crystal; space group; system; measured; functional; remark; calculated Eg [eV]
Bi2Te2Se; -; 2D sheet, in-plane εxx = εyy = +2.4%; -; PBE0@PBE; -; 1.71
cadmium tin telluride CdSnTe2; P-6m2, No. 187; -; -; optB88-vdW; -; 0.00
SnSi2O6; C2, No. 5; -; -; HSE06@PBE; -; 5.22
rutile GeO2; P42/mnm; -; band gap 4.68 eV (rutile, 10 K, optical absorption); HSE; -; 3.30
Hf3SSe5; P3m1, No. 156; under 1 GPa; -; DFT-LDA; -; 0.15
lead bismuth tantalum oxide Pb2BiTaO6; Amm2, No. 38; -; -; HSE06@PBE; -; 2.51
magnesium zinc oxide MgZnO2; P3m1, No. 156; +1.5% biaxial strain parallel to (0001); MgZnO2 (alloy, P63mc): band gap 4.5 eV (film); r²SCAN; -; 2.41
zinc-blende AlSb; -; +3% biaxial strain parallel to (001); unstrained AlSb (F-43m): band gap 1.6 eV (300 K); GW (G0W0@PBE); -; 1.26
GaBa2SbS6; Fm-3m, No. 225; -; -; DFT-LDA; -; 0.00
Ga2SeS; R3m, No. 160; -; -; PBE+D3(BJ); -; 1.16
MnGeO3 ilmenite; -; +2.4% biaxial strain parallel to (0001); -; GGA-PBEsol; doubtful; 0.76
W3Ta2CN4; P3m1, No. 156; -; -; GGA-PBE; -; 0.00
Mo3WS5Se3; Pm, No. 6; +1% uniaxial strain parallel to [010]; -; HSE06@PBE; -; 1.21
ZrCuGa2 intermetallic; P4/nmm, No. 129; -; -; GGA-PBE; -; 0.00
TlCaLaMoO6; F-43m; -; -; GGA-PBE; -; 1.54
RbLaS2; R-3m; +1% biaxial strain in the (0001) plane; RbLaS2 (R-3m): band gap 3.84 eV (doped, band edge in photoluminescence excitation); HSE06@PBE; -; 3.60
HfOSe; F-43m, No. 216; -; -; HSE03; -; 1.75
HfGeO4; Cmmm, No. 65; -; -; GW (G0W0@PBE); -; 3.27
SnSi5N8; R-3m, No. 166; -; -; GFN1-xTB (tight binding); -; 2.21
Zr2CN; C2/m; +2.4% biaxial strain in the (001) plane; -; GGA-PBE; -; 0.00
hafnium rhodium germanide HfRhGe; P-62m, No. 189; +1.5% biaxial strain parallel to (10-10); -; GGA-PBEsol; -; 0.00
Zr2GeSiO8; P3, No. 143; -1.5% uniaxial strain parallel to [11-20]; -; HSE06@PBE; -; 6.29
CuSn5O6; Cm; at 10 GPa; -; DFT-LDA; -; 0.00
InGaSeTe; -; sheet; -; PBE0@PBE; -; 1.79